LiCrSnO4 (Imma) | r2SCAN | cell volume per atom: 11.2 Å^3/atom
Mn2FeO6 (Pc) | r2SCAN+U | cell volume per atom: 9.3 Å^3/atom
Cs2NaAlAs2 (Ibam) | PBE | cell volume per atom: 32.5 Å^3/atom
BiRuI (P2_1/m) | r2SCAN | cell volume per atom: 27.9 Å^3/atom
Li2Mn3F12 (Cmm2) | r2SCAN+U | cell volume per atom: 11.5 Å^3/atom
CsLa2I5 (I4/mcm) | HSE06+D3 | cell volume per atom: 37.0 Å^3/atom
Mn2HF3 (P2_1) | r2SCAN+U | cell volume per atom: 12.5 Å^3/atom
AgCo2Cl6 (P2_1/m) | r2SCAN+U | cell volume per atom: 23.4 Å^3/atom
diarsenic trioxide (P2_1) | r2SCAN+D4 | cell volume per atom: 16.2 Å^3/atom [observed: As2O3 (P21/c): volume 15.30 Å³/atom (diffraction)]
B2O3 (Cc) | HSE06 | cell volume per atom: 12.3 Å^3/atom [observed: B2O3 (P3121): volume 9.05 Å³/atom (diffraction)]
Hg2AuSe2F (C2) | r2SCAN+D4 | cell volume per atom: 25.1 Å^3/atom
RbNaHfF6 (P4/nmm) | r2SCAN | cell volume per atom: 17.7 Å^3/atom
SmBi2O4Cl (P4/mmm) | PBE | cell volume per atom: 17.7 Å^3/atom [observed: volume 16.90 Å³/atom (diffraction)]
PbSiN2 (I-42d) | r2SCAN | cell volume per atom: 13.6 Å^3/atom
Rb4Fe3F13 (P2/m) | r2SCAN+U | cell volume per atom: 16.4 Å^3/atom
La2H5 (I4_1/amd) | r2SCAN | cell volume per atom: 12.7 Å^3/atom
Ti4RuSi3 (I4/mcm) | PBE | cell volume per atom: 14.8 Å^3/atom
potassium fluoborate (I-42m) | PBE | cell volume per atom: 16.6 Å^3/atom [observed: KBF4 (Pnma): volume 13.90 Å³/atom (diffraction)]
K2NiPtO6 (C2/c) | r2SCAN+U | cell volume per atom: 14.4 Å^3/atom
HgPt2I6 (C2/c) | r2SCAN+rVV10 | cell volume per atom: 36.9 Å^3/atom
TiMnFe4Si2 (P4/mmm) | PBE | cell volume per atom: 11.2 Å^3/atom
iridium diboride (P6_3/mmc) | r2SCAN | cell volume per atom: 9.5 Å^3/atom
BaGa2SnSe6 (P1) | PBEsol | cell volume per atom: 27.2 Å^3/atom
tetragonal CsAgCl2 | r2SCAN | cell volume per atom: 31.8 Å^3/atom [observed: CsAgCl2 (Cmcm): volume 29.84 Å³/atom (diffraction)]